Computed values

## Pb3SnS4 (C2/m)
r2SCAN results
cell volume per atom: 26.1 Å³/atom

## GaSiIO6 (P312)
HLE17 results
hole effective mass (harmonic mean over directions): 0.993 m_e

## TaNb3As2P2 (Cm)
N12 results
cell volume per atom: 15.9 Å³/atom

## Cs2Mg2Si2O7 (P-31m)
HSE06 results
lowest zone-centre optic mode frequency (negative when imaginary): 36.63 cm^-1

## SrOCl (C2/m)
r2SCAN+D3(BJ) results
remark: doubtful: it relaxed to a cell whose proportions differ from the given one's by over 8%
lowest zone-centre optic mode frequency (negative when imaginary): 95.94 cm^-1

## Sn3PbS3Se (Cm)
PBEsol results
cell volume per atom: 24.8 Å³/atom

## SrAuSi (I-4m2)
r2SCAN+D3(BJ) results
cell volume per atom: 23.9 Å³/atom

## PbCrF6 (R-3m)
SOGGA11 results
remark: doubtful: it relaxed to a cell whose proportions differ from the given one's by over 8%
cell volume per atom: 18.2 Å³/atom

## A15 Mo3Ge
PBEsol results
Poisson's ratio (Hill): 0.287
polycrystalline longitudinal elastic wave velocity vl: 6.513 km/s
transverse elastic wave velocity in the polycrystal: 3.559 km/s
Debye temperature ΘD from the average sound velocity: 481.1 K
experiment: Debye temperature = 510 K (polycrystal, calorimetric, low-temperature specific heat)

## Zr3Ti2Zn (P4/mmm)
HSE06 results
formation energy per atom: -0.02 eV atom⁻¹

## TiFeNiAl (F-43m)
EAM (force field) results
polycrystalline longitudinal elastic wave velocity vl: 5.258 km/s
transverse elastic wave velocity in the polycrystal: 2.403 km/s
Debye temperature ΘD from the average sound velocity: 335.4 K

## fluorine (F) (Fmmm)
PBEsol+D3 results
lowest zone-centre optic mode frequency (negative when imaginary): -34.68 cm^-1